First-principles data

BEEF-vdW predicts that TiCoGe [P-62m, No. 189] ((0001) biaxial strain, ε = +3.6%) (remark: doubtful) has a mean atomic volume of 14.1 A^3/atom.
PET-OMAD-S (machine-learned potential) gives RbCdSbBr3Cl3 [P1, No. 1] a mean atomic volume of 34.5 A^3/atom.
MACE-MPA-0 (machine-learned potential) gives BaIn2 [P63/mmc, No. 194] a mean atomic volume of 31.8 A^3/atom.
When GeS2 (I-42d) is measured, the volume is 22.88 Å³/atom (diffraction). DFT-LDA predicts that GeS2 [I41/amd] has a mean atomic volume of 19.6 A^3/atom.